cubic PbCsBr$_{3}$, sheared by +2.25% between the [001] and [110] axes | LAK | computed direct band gap 2.394 eV
MgLu2S4 in Fd-3m, +3.6% biaxial strain in the (001) plane, other dimensions held | DFT (PBEsol) | computed direct band gap 1.907 eV
YTaO$_{4}$ (yttrium tantalum oxide) in #13 | HSE06 hybrid DFT | computed direct band gap 6.158 eV; vs experiment: YTaO4 (C2/c): optical gap = 5.0 eV (single crystal, absorption edge from Tauc plots of polarized transmittance)
GaAl$_{4}$N$_{5}$ (gallium aluminum nitride) in #44 | HSE06@PBE | computed direct band gap 4.470 eV
Ba2AlNbO6 in P4/mmm | HSE06@PBE | computed direct band gap 2.756 eV
LiBiSeTe in Pmn21, +1% uniaxial strain along [001] | PBE0@PBE | computed direct band gap 2.109 eV
K$_{2}$ClBr in #166 | BLYP | computed direct band gap 4.319 eV
ZnSiN$_{2}$ in #156 | GW (G0W0@PBE) | computed direct band gap 1.732 eV
CdMgGeSiO$_{6}$ in #146, (0001) in-plane biaxial strain of +3%, no out-of-plane cell relaxation | PBE0@PBE | computed direct band gap 5.180 eV
In$_{2}$GeSiO$_{7}$ in #8 | HSE06@PBE | computed direct band gap 3.957 eV
SnGe$_{3}$SSe$_{3}$ in #6, at p = 4 GPa | DFT-LDA | computed direct band gap 0.669 eV
LaLuO$_{3}$ (lanthanum lutetium oxide) in #156 | WC | computed direct band gap 3.686 eV; vs experiment: LaLuO3 (perovskite, Pnma): optical gap = 5.6 eV
perovskite MgKF$_{3}$ in #221, [110] axis strained uniaxially by +1.5% | GW (G0W0@PBE) | computed direct band gap 11.58 eV
Zn$_{2}$GeP$_{2}$Br$_{2}$ in #5, lattice fixed to that of Zn$_{2}$GeP$_{2}$I$_{2}$ | DFT (PBE) | computed direct band gap 1.080 eV
InS in C2/m | PBE0 | computed direct band gap 2.787 eV; vs experiment: InS (Pnnm): smallest direct gap = 2.45 eV (single crystal, 290 K, electroreflectance)
2H-ScCuO2 in P63/mmc, +2.4% biaxial strain in the (10-10) plane | r2SCAN meta-GGA | computed direct band gap 2.537 eV; vs experiment: unstrained ScCuO2 (3-layer polytype, R-3m): optical gap = 3.88 eV (powder, UV-vis absorption spectra)
Cr4S3Se3 in R3, +1.6% uniaxial strain along [0001] | DFT (PBEsol) | computed direct band gap 0.163 eV
W$_{2}$SSe$_{3}$, freestanding sheet, uniaxially strained in-plane by -0.8%, normal to a shortest lattice vector | HSE06@PBE | computed direct band gap 2.101 eV
TiO$_{2}$ (titanium oxide) in #137, at p = 8 GPa | HSEsol | computed direct band gap 3.907 eV; vs experiment: TiO2 (anatase, I41/amd) at ambient pressure: smallest direct gap = 3.5 eV
Hf$_{2}$Cu$_{2}$RbCsN$_{4}$ in #121 | optB88-vdW | computed direct band gap 0.841 eV
In$_{2}$GaP$_{3}$ (indium gallium phosphide) in #156, [0001] axis strained uniaxially by +1.5% | DFT (PBEsol) | computed direct band gap 0.469 eV
Sn2Ge3SeTe4 in Cm | MS2 (remark: doubtful: the gap is so narrow that the bands may be crossed or inverted) | computed direct band gap 0.229 eV
Al$_{2}$SeS, freestanding sheet, lattice fixed to that of Ga$_{2}$SeS | HSEsol | computed direct band gap 2.834 eV
MgO$_{2}$ (magnesium oxide) in #166 | LAK | computed direct band gap 3.220 eV; vs experiment: MgO2 (Pa-3): optical gap = 4.41 eV (nanostructure, UV-Vis absorption)